LiCu3Ti2O6 (C2/m) was studied in HSE06, where its calculated energy band gap equals 2.61 eV.
YMgPO2N2 (Pnma) was studied in HSE06, where its calculated energy band gap equals 4.53 eV.
InO(NO3) (Aem2) was studied in HSE06, where its calculated energy band gap equals 3.38 eV.
rhombohedral LuO3Rh (R3c) was studied in HSE06, where its calculated energy band gap equals 2.82 eV. In experiments on LuO3Rh (perovskite, Pnma), the band gap is 2.2 eV (approximate).
orthorhombic BCuO2 (Fddd) was studied in HSE06, where its calculated energy band gap equals 3.48 eV.
TaPt5Be (P4/mmm) was studied in r²SCAN, where its calculated energy band gap equals 0.00 eV.
monoclinic AlCdMgN5Si2 (P2_1) was studied in DD-RSH-CAM with spin-orbit coupling, where its calculated energy band gap equals 4.63 eV.
Within r²SCAN, BaPdSnS4 (I4/mcm) is found to have a calculated energy band gap of 1.32 eV.
tetragonal Be2CuGaTe4 (I-4) was studied in HSE06+D3, where its calculated energy band gap equals 1.59 eV.
rhombohedral Cu4Mo3Nb4Se14 (R-3) was studied in HSE06, where its calculated energy band gap equals 0.72 eV.
Within r2SCAN+rVV10, ZnGa2SnN4 (Pmn21) is found to have a calculated energy band gap of 1.22 eV.
Within DD-RSH-CAM with spin-orbit coupling, hexagonal AlTe (P6_3/mmc) is found to have a calculated energy band gap of 1.23 eV.
tetragonal CuNaO (I4/mmm) was studied in DD-r2SCANH with spin-orbit coupling, where its calculated energy band gap equals 3.33 eV.
KTl3Cr2V2Cl10F2 (P1) was studied in HSE06, where its calculated energy band gap equals 2.59 eV.
Within HSE06, Rb4P3 (Cmcm) is found to have a calculated energy band gap of 0.79 eV.
Within r2SCAN+rVV10, tetragonal GaInRb2Te4 (I-42m) is found to have a calculated energy band gap of 1.25 eV.
trigonal BaO4SiSr (P3) was studied in HSE06, where its calculated energy band gap equals 6.03 eV.
Within rev-vdW-DF2, rhombohedral Lu2SSe2 (R-3m) is found to have a calculated energy band gap of 1.42 eV.
Within HSE06, Sr7Sn23Sb2O32 (P1) is found to have a calculated energy band gap of 1.18 eV.
Within HSE06, rhombohedral AgInSe2 (R-3m) is found to have a calculated energy band gap of 0.09 eV. Experimentally, AgInSe2 (chalcopyrite, I-42d) has a band gap of 1.2 eV (direct).
Within r2SCAN+rVV10, CsRbSc2O4 (Pc) is found to have a calculated energy band gap of 4.22 eV.
Within r²SCAN, hexagonal BPt3 (P6_322) is found to have a calculated energy band gap of 0.00 eV.
Within HSE06, tetragonal GdNbO4 (I4_1/amd) is found to have a calculated energy band gap of 5.73 eV. Measurements on GdNbO4 (monoclinic fergusonite, C2/c) find a band gap of 4.93 eV (powder, UV-vis diffuse reflectance).
rhombohedral Ca3NaO6Ru (R-3c) was studied in HSE06, where its calculated energy band gap equals 2.83 eV.